{"compound": "MoNi2", "space_group": "Fd-3m", "method": "HSEsol", "remark": "doubtful: a missing or small moment may come from starting with too little spin, or none; without LO-TO splitting", "maximum zone-center phonon frequency (no LO-TO splitting) [cm-1]": 427}
{"compound": "ordered KMgAs0.5Sb0.5", "space_group": "#99", "method": "r2SCAN", "remark": "without LO-TO splitting", "maximum zone-center phonon frequency (no LO-TO splitting) [cm-1]": 284}
{"compound": "Ta2Nb5", "space_group": "I4/mmm", "method": "PBEsol", "remark": "without LO-TO splitting", "maximum zone-center phonon frequency (no LO-TO splitting) [cm-1]": 219}
{"compound": "Co2Ir", "space_group": "P-6m2", "system": "on the lattice of Ru2Ir", "method": "r2SCAN", "remark": "without LO-TO splitting", "maximum zone-center phonon frequency (no LO-TO splitting) [cm-1]": 213}
{"compound": "HfNbTi2C4", "space_group": "#65", "method": "PBEsol", "remark": "without LO-TO splitting", "maximum zone-center phonon frequency (no LO-TO splitting) [cm-1]": 777}
{"compound": "InB4N3As2", "space_group": "#160", "method": "MACE-MPA-0 (machine-learned potential)", "remark": "doubtful: it relaxed to a cell whose proportions differ from the given one's by over 8%; without LO-TO splitting", "maximum zone-center phonon frequency (no LO-TO splitting) [cm-1]": 1019}
{"compound": "Ti3AlC", "space_group": "#221", "method": "r2SCAN", "remark": "without LO-TO splitting", "maximum zone-center phonon frequency (no LO-TO splitting) [cm-1]": 693}
{"compound": "silver aluminum telluride (AgAlTe2)", "space_group": "#115", "method": "rVV10", "remark": "without LO-TO splitting", "maximum zone-center phonon frequency (no LO-TO splitting) [cm-1]": 324}
{"compound": "B1 scandium nitride", "system": "+4.5% [111] uniaxial strain", "experimental value": "ScN (Fm-3m): highest zone-centre phonon = 340.7 cm⁻¹ (film, spectroscopic ellipsometry)", "method": "PBEsol", "remark": "without LO-TO splitting", "maximum zone-center phonon frequency (no LO-TO splitting) [cm-1]": 283}
{"compound": "ordered Hf0.75Zr0.25O2", "space_group": "#12", "method": "HSE06", "remark": "without LO-TO splitting", "maximum zone-center phonon frequency (no LO-TO splitting) [cm-1]": 799}
{"compound": "CdCN2", "space_group": "I-42d", "method": "r2SCAN", "remark": "without LO-TO splitting", "maximum zone-center phonon frequency (no LO-TO splitting) [cm-1]": 2076}
{"compound": "CuSc3As2Te2", "space_group": "#115", "method": "r2SCAN", "remark": "without LO-TO splitting", "maximum zone-center phonon frequency (no LO-TO splitting) [cm-1]": 277}
{"compound": "Cs2SrCdCl6", "space_group": "#225", "method": "r2SCAN", "remark": "without LO-TO splitting", "maximum zone-center phonon frequency (no LO-TO splitting) [cm-1]": 283}
{"compound": "iron diantimonide (FeSb2)", "space_group": "#140", "system": "cell parameters taken from FeBi2", "experimental value": "unstrained FeSb2 (orthorhombic Pnnm): highest zone-centre phonon = 269.1 cm⁻¹ (single crystal, 295 K, infrared reflectance)", "method": "HISS", "remark": "doubtful; without LO-TO splitting", "maximum zone-center phonon frequency (no LO-TO splitting) [cm-1]": 129}
{"compound": "Rb2NaZnF6", "space_group": "Fm-3m", "system": "on the lattice of K2NaZnF6", "method": "SevenNet-0 (machine-learned potential)", "remark": "without LO-TO splitting", "maximum zone-center phonon frequency (no LO-TO splitting) [cm-1]": 397}
{"compound": "Sr4SiGeO8", "space_group": "F222", "system": "+2.25% shear strain between [100] and [001]", "method": "r2SCAN", "remark": "without LO-TO splitting", "maximum zone-center phonon frequency (no LO-TO splitting) [cm-1]": 884}